Computed values

| Formula | Space group | Case | observed | Functional | Remark | Electron affinity [eV] |
|---|---|---|---|---|---|---|
| HfZrO4 | Pmmn | (100) surface, 3.6 Å film | - | DFT (PBE) | - | 2.57 |
| In<sub>2</sub>Al<sub>4</sub>TeSe<sub>3</sub>S<sub>2</sub> | - | freestanding sheet | - | HSE06@PBE | doubtful | 3.66 |
| tetragonal CeLaO<sub>2</sub>Te | I4mm, no. 107 | (100) slab, 4.1 Å slab | - | DFT (PBE) | - | 2.13 |
| chalcopyrite GaCuSe<sub>2</sub> | I-42d, no. 122 | (110) slab, 10.0 Å slab | GaCuSe2 (I-42d): electron affinity = 4 eV | r2SCAN+D3(BJ) | - | 4.18 |
| orthorhombic Ge<sub>2</sub>N<sub>2</sub>O | Cmc2<sub>1</sub>, no. 36 | (110) slab, 4.9 Å slab | - | vdW-DF-cx | - | 4.64 |
| PbFCl-type BaFCl | - | (100) slab, 8.9 Å slab | - | DFT (PBE) | - | 1.26 |
| KBiS2 | R-3m | (11-20) surface, 6.2 Å film | - | HSE06@PBE | - | 3.26 |
| orthorhombic ZnAs | Pbca, no. 61 | (010) slab, 11.0 Å slab | - | HSE06@PBE | - | 3.80 |
| rhombohedral InSe | R3m, no. 160 | freestanding sheet, 1-layer-thick film | InSe (layered, R3m): electron affinity = 4.45 eV (few layers) | PBEsol+D3(BJ) | - | 4.42 |
| trigonal AlGaTe<sub>2</sub> | P3m1, no. 156 | freestanding sheet, 2L | - | PBE+D3(BJ) | - | 3.83 |
| Ga2AlP2As | Cm | (010) surface, 5.9 Å film | - | PBE0@PBE | - | 4.47 |
| tetragonal BeLiAs | P4/nmm, no. 129 | (100) slab, 9.4 Å slab | - | DFT (PBE) | - | 3.14 |
| SnPtS4 | P2/m | sheet, 2 layers | - | rev-vdW-DF2 | - | 5.08 |
| hexagonal Si<sub>3</sub>As<sub>3</sub>N | P6<sub>3</sub>/m, no. 176 | (0001) slab, 3.8 Å slab | - | HSE06@PBE | - | 3.34 |
| AgPS3 | C2/m | (010) surface, 6.7 Å film | - | DFT (PBEsol) | - | 3.92 |
| tetragonal MgAs<sub>2</sub>O<sub>6</sub> | P4<sub>2</sub>/mnm, no. 136 | (100) slab, 8.9 Å slab | - | DFT (PBEsol) | - | 6.47 |
| thortveitite-type Sc<sub>2</sub>Si<sub>2</sub>O<sub>7</sub> | - | (110) slab, 5.1 Å slab | - | DFT (PBE) | - | 3.31 |
| zincite (ZnO) | - | (10-10) slab, 5.6 Å slab | electron affinity = 4.6 eV (single crystal, (10-10) face, sputtered and annealed, extrapolated to time zero after annealing, ARUPS) | PBE+D3+U | - | 4.36 |
| MoWS<sub>4</sub> | - | freestanding sheet | - | DFT (PBE) | - | 5.69 |
| zinc-blende HfC | - | (110) slab, 3.6 Å slab | - | DFT-LDA | - | 3.02 |
| tetragonal AlInN<sub>2</sub> | I-42d, no. 122 | (110) slab, 10.1 Å slab | - | PBE0@PBE | - | 3.84 |
| SnTeSe | - | freestanding sheet | - | DFT (PBEsol) | doubtful | 5.20 |
| wurtzite GaN | - | (10-10) slab, 11.2 Å slab | electron affinity = 4.06 eV ((10-10) face, scanning tunnelling spectroscopy in vacuum) | DFT (PBEsol) | - | 4.31 |
| monoclinic FeC<sub>2</sub>N<sub>2</sub>Te<sub>2</sub> | C2/m, no. 12 | freestanding sheet, 2L | - | DFT-LDA | doubtful | 3.90 |
| orthorhombic GeSiO<sub>4</sub> | Pmn2<sub>1</sub>, no. 31 | (100) slab, 8.4 Å slab | - | PBE+D3(BJ) | - | 5.74 |
| trigonal Bi<sub>2</sub>AlGa | P3m1, no. 156 | (11-20) slab, 6.7 Å slab | - | DFT (PBEsol) | - | 4.41 |
| zinc-blende MgO | - | (110) slab, 9.8 Å slab | MgO (Fm-3m): electron affinity = 1 eV | r2SCAN+D4 | - | 2.37 |
| monoclinic AlGa<sub>3</sub>As<sub>4</sub> | Cm, no. 8 | (010) slab, 4.1 Å slab | - | SCAN | - | 3.72 |
| orthorhombic HfSiO<sub>4</sub> | Cmmm, no. 65 | (010) slab, 9.8 Å slab | - | DFT (PBEsol) | - | 5.85 |
| CdI<sub>2</sub> | - | freestanding sheet | - | rSCAN | - | 3.91 |
| cubic SnKCsCl<sub>6</sub> | F-43m, no. 216 | (110) slab, 14.9 Å slab | - | PBE0@PBE | - | 3.90 |
| InCu3O2 | R-3m | (0001) surface, 6.5 Å film | - | DFT (PBE) | - | 3.73 |